According to r2SCAN, BaSrBiTaO6 (space group No. 8) has a volume of 15 Å³ per atom. According to r2SCAN+rVV10, ordered Mg0.5Cd0.25Hg0.25Te (space group No. 156) has a formation energy of -0.7 eV per atom. According to mTASK, CaAl2TiO6 (space group No. 148) (remark: doubtful) has a mean electron effective mass of 2.98 electron masses. At the r2SCAN level, NaAgAl2S4 (space group No. 82) (biaxially strained by +2% in the (001) plane) shows a calculated band gap of 2.8 eV. At the r2SCAN+D3(BJ) level, Cd3HgZn2Se6 (space group P3m1) shows a formation energy of -0.7 eV per atom. According to PET-OMat-S (machine-learned potential), hexagonal Li3P (space group No. 194) has a formation energy of -0.7 eV per atom. In experiments on BeO (P63mc), the bulk modulus is 214 GPa (room temperature or extrapolated to static limit). According to r2SCAN, BeO (space group P63/m) has a bulk modulus of 178 GPa. According to PET-MAD-S 1.6 (machine-learned potential), ZnSiAs2 (space group No. 160) (biaxially strained by +1% in the (11-20) plane) has a lowest optical phonon at the zone centre (negative if imaginary) of 65.96 cm⁻¹. According to PBEsol, chalcopyrite CuTlTe2 has a lowest optical phonon at the zone centre (negative if imaginary) of 36.65 cm⁻¹. At the WC level, K2AuH (space group No. 166) shows a shear modulus (Hill average) of 5.17 GPa, a Young's modulus (Hill average) of 13.78 GPa, an elastic constant C11 of 16.71 GPa, an elastic constant C12 of 9.99 GPa and an elastic constant C13 of 11.41 GPa. According to WC, MgPt6Pd (space group Fm-3m) has a volume of 15 Å³ per atom. According to r2SCAN, PdTe2 (space group No. 58) (at the lattice parameters of NiTe2) (remark: without LO-TO splitting) has a highest zone-center phonon frequency of 191 cm⁻¹. At the PBEsol level, ordered Rb0.5Na0.5ZnSb (space group No. 164) (remark: doubtful) shows a mean electronic relative permittivity of 15.31 and a long-wavelength refractive index (mean over directions) of 3.912. In experiments on Nb0.5Mo0.5 (alloy, bcc, Im-3m), the Debye temperature is 380 K (calorimetric). At the PET-OMAD-S (machine-learned potential) level, NbMo (space group No. 221) shows a longitudinal speed of sound in a polycrystal of 5.365 km/s, a transverse speed of sound in a polycrystal of 2.429 km/s and an elastic Debye temperature of 321.6 K. Experiment gives GaS (P63/mmc) a smallest direct gap of 2.8 eV (298 K, approximate one-photon absorption edge). According to TASK, GaS (space group No. 58) has a calculated smallest direct gap of 3.070 eV. According to SevenNet-0 (machine-learned potential), InGa5P5Sb (space group No. 156) (biaxially strained by +2.4% in the (0001) plane) has an energy relative to the unstrained cell of 8.734 meV/atom and a mean in-plane stress, positive in tension of 2.454 GPa. At the LDA level, In4AlAs2Bi3 (space group No. 44) shows a formation energy of -0.1 eV per atom. At the PBEsol level, TiRuNiAl (space group No. 216) shows a volume of 13 Å³ per atom. According to r2SCAN, ordered ZnSnP0.5As1.5 (space group No. 5) has a mean electron effective mass of 0.04 electron masses. According to WC, ZrSe (space group No. 129) has a density of states within about 0.4 eV of the Fermi level of 0.623 states/eV per atom. According to HISS, Rb5AuI4 (space group No. 139) (at the lattice parameters of Cs5AuI4) has a calculated smallest direct gap of 3.523 eV. According to r2SCAN, Ir4Sb3AsSe4 (space group R3) has a formation energy of -0.5 eV per atom. At the MACE-MPA-0+D3(BJ) (machine-learned potential) level, LiNbOsPb (space group F-43m) shows a formation energy of 0.0 eV per atom. At the PBEsol+SOC level, Mo3Co2Ni (space group P-6m2) (on the lattice of Mo3Ru2Ni) shows a density of states within about 0.2 eV of the Fermi level of 1.099 states/eV per atom, a largest spin moment on one atom of 0.753 μB and a largest orbital moment on one atom, in size of 0.063 μB. According to PET-OMat-S (machine-learned potential), TaZrCrMo3 (space group No. 160) (at the lattice parameters of HfZrCrMo3) (remark: without LO-TO splitting) has a highest zone-center phonon frequency of 328 cm⁻¹. At the PET-OMat-S (machine-learned potential) level, Mg2Hf2AsP3 (space group Pm) shows a transverse speed of sound in a polycrystal of 2.846 km/s and an elastic Debye temperature of 350.8 K. According to rVV10, F (space group Cmce) (remark: doubtful: two programs disagree under rVV10) has a volume of 13 Å³ per atom. At the rigid-ion Morse (force field) level, Sn2GeSiO8 (space group C2/m) shows a shear modulus (Hill average) of 129.9 GPa, a Young's modulus (Hill average) of 332.7 GPa, a Poisson's ratio (Hill average) of 0.281, a longitudinal speed of sound in a polycrystal of 8.274 km/s, a transverse speed of sound in a polycrystal of 4.568 km/s and an elastic Debye temperature of 695.1 K. At the PBEsol level, rock-salt NaF ((111) in-plane biaxial strain of +3%, no out-of-plane cell relaxation) shows an energy relative to the unstrained cell of 6.486 meV/atom and a mean in-plane stress, positive in tension of 3.046 GPa. According to HSE06+D3(BJ), ordered GaAlTe2.5S0.5 (space group No. 8) has a hole mass (harmonic mean over directions) of 0.374 m_e, a shear modulus (Hill average) of 20.05 GPa, a Young's modulus (Hill average) of 51.29 GPa and a Poisson's ratio (Hill average) of 0.279. Experiment gives Au3In (Pmmn) a volume of 17.98 Å³/atom (diffraction). According to HSE06, Au3In (space group No. 59) has a volume of 18 Å³ per atom. According to LDA, H2InBr5 (space group P1) (remark: doubtful: it includes the strain energy of another functional's geometry) has a formation energy of -0.8 eV per atom.